Hf2TiMoC4 (C2/m, no. 12) by PBE → calculated E_gap 0.00 eV
(110)-oriented rutile-type SiO2 surface, slab thickness = 11.8 Å by PBE → calculated E_gap 4.05 eV [observed: bulk SiO2 (P42/mnm): optical gap = 8.75 eV (single crystal, 290 K, optical absorption threshold)]
(001)-oriented rutile TiO2 surface, slab thickness = 5.9 Å by PBEsol → calculated E_gap 2.75 eV [observed: bulk TiO2 (rutile, P42/mnm): band gap = 3.0 eV (direct)]
Bi2Se3 (Pnma, no. 62) by LDA → calculated E_gap 0.84 eV [observed: Bi2Se3 (rhombohedral alpha, R-3m): band gap = 0.35 eV]
white tin (Sn), (110) surface, slab thickness = 12.4 Å by LDA → calculated E_gap 0.00 eV [observed: bulk Sn (I41/amd): band gap = 0 eV (a metal, no gap)]
Bi2Te3 (R-3m, no. 166) by PBE → calculated E_gap 0.24 eV [observed: band gap = 0.15 eV (0 K)]
InGaSe2 (P3m1), sheet, 1 layer by PBE+D3(BJ) → calculated E_gap 1.62 eV
B8P3N5 (Cm) by PBE+D3(BJ) → calculated E_gap 1.09 eV